First-principles data

formula	space group	system	functional	remark	result	observed
Y2N	R-3m	(0001) slab	r²SCAN	on (0001), nearest to Y	H2 dissociation barrier starting from the gas-phase molecule at the r2SCAN level 0.274 eV; r2SCAN TS energy for H2 dissociation relative to the gas-phase molecule and clean surface 0.27 eV	-
HfSe2S	P21/m	-	an optimally tuned hybrid with spin-orbit coupling	-	calculated E_g 1.22 eV	-
In2CuCa	Cmcm	(010) slab	RPBE	-	ΔE_O (RPBE) -0.94 eV; RPBE adsorption energy of CO -0.58 eV; RPBE adsorption energy of O relative to that of CO -0.36 eV	-
CoSbTe	P213	-	HSE06	-	calculated E_g 0.84 eV	-
Mg3In5	Cmmm	-	r²SCAN	-	E_f -0.10 eV per atom	-
SnBi2Te4	R-3m	-	HSE06	-	calculated E_g 0.79 eV	-
hexagonal GeSb2Te4	R-3m	-	r2SCAN+rVV10	-	mean atomic volume 31.0 Å3/atom	-
Ga4As3Se	I-42m	-	r2SCAN+rVV10	-	total magnetic moment per atom 0.00 μB/atom	-
Ti3FeRbO8	Cm	-	r2SCAN+U	-	mean atomic volume 11.9 Å3/atom	-
RaMo(PO4)2	P-1	-	r2SCAN+U	-	modulus of rigidity 36 GPa; E 91 GPa	-
NbTe2	P63/mmc	nonmagnetic calculation	r2SCAN+D4	-	ρ 6.94 g/cc; electronic density of states at the Fermi level N(E_F) 1.106 per eV per atom	NbTe2 (hexagonal): density 7.6 g/cm³ (298 K)
Be8NbMg7Si16P32	I-4	-	r²SCAN	-	bulk modulus B 88 GPa	-
TiBa3O5	I4/mcm	-	r2SCAN (on a learned potential's structures, which DFT didn't relax again where its forces were small, with any size correction from that potential's own relaxations)	here with no correction for the supercell's size	diffusion barrier of interstitial copper along the most favourable path 0.513 eV	-
Ni2ZrSi2	I4/mmm	(103) slab, nonmagnetic calculation	r²SCAN	-	γ_surf 1.81 J m⁻²	-
AlGaZnO4	Imma	ion: H, by: interstitial, directions: 3	a search for hops corrected in HSE06 (with a learned potential, which alone relaxed some or all structures)	-	E_m (H_i, 3D, HSE06) 0.51 eV	-
NpNi4Pt	F-43m	-	r²SCAN	-	E_f -0.33 eV per atom	-
Ag6MgLi3	P4mm	(105) slab	r²SCAN	-	γ_surf 0.80 J m⁻²	-
CdK4As2	R-3m	(10-11) slab	r2SCAN+rVV10	-	γ_surf 0.26 J m⁻²	-
α-quartz SiO2	P3121	-	r²SCAN	-	ρ 2.63 g/cc; E_compound − E_competing phases -390 meV per atom; cohesive energy per atom 6.47 eV per atom	density 2.65 g/cm³ (β-quartz (low-temperature form, trigonal), 293 K), cohesive energy 6.45 eV per atom (quartz, 298 K)
HfSeS	P3m1	-	G0W0 with spin-orbit coupling	-	calculated E_g 1.67 eV	-
Zn2BaO3	Immm	-	r2SCAN+rVV10	-	ρ 6.67 g/cc; E_compound − E_competing phases 8 meV per atom; cohesive energy per atom 4.45 eV per atom	-
Zn4Rh2Pr	P42/mnm	(310) slab	r²SCAN	-	γ_surf 1.27 J m⁻²	-
ZrAgCsTe3	P21/m	-	the study of doping limits (r2SCAN+rVV10, against HSE06's band edges)	-	E_C − E_F at the n-type doping limit -0.28 eV; p-type doping limit relative to the valence band maximum -0.57 eV; lower of the n-type and p-type doping limits -0.57 eV	-
Ta3ScNa6Si6O24	P1	-	r2SCAN+rVV10	-	total magnetic moment per atom 0.00 μB/atom	-
WMo	Cmmm	-	RPBE	-	ΔE_O (RPBE) -1.61 eV; ΔE_C (RPBE) 1.12 eV; RPBE adsorption energy of C relative to that of O 2.73 eV	-
Lu2O3	Ia-3	-	HSE06	-	calculated E_g 5.39 eV	band gap 5.5 eV (optical edge)
Zn(N3)2	C2	-	HSE06	-	total magnetic moment per atom 0.00 μB/atom	-
Zr16GaBi15O56	R-3m	-	HSE06	-	calculated E_g 3.96 eV	-
W23TcN48	C222	-	r²SCAN	-	E_f -0.27 eV per atom	-
Sr8Cr7O32S	P1	-	r²SCAN	-	ρ 3.92 g/cc; E_compound − E_competing phases 1 meV per atom; cohesive energy per atom 5.30 eV per atom	-
Y27GeN26	Fm-3m	-	HSE06	-	mean atomic volume 14.9 Å3/atom	-
Y2Te3	Fddd	-	r²SCAN	-	elongation of the equilibrium morphology 1.05; Wulff shape flatness 1.15; Wulff area fraction of the main facet family 51 %; area-weighted mean surface energy from the Wulff construction 0.396 J m⁻²; energy of formation of a 5 nm nanocrystal -1.572 eV per atom; sphericity (Wulff construction) 0.83	-